Simulation summary

When HfZrO₄ (hafnium zirconate) (space group #7) ((010)-plane biaxial strain: +1.5%) is calculated with HSE06@PBE, the calculated minimum direct band gap is 6.048 eV.

When HfSe₂ (hafnium(IV) selenide) (space group #14) is calculated with HSE06@PBE, the calculated minimum direct band gap is 1.788 eV. When HfSe2 (1T, P-3m1) is measured, the smallest direct gap is 2.02 eV (reflectivity).

We ran PBE0 on SnCSi₁₄ (space group #111) and found that its calculated minimum direct band gap is 1.378 eV.

When SnZn₄GeSi₂N₈ (space group #1) is calculated with HSE06@PBE, the calculated minimum direct band gap is 3.291 eV.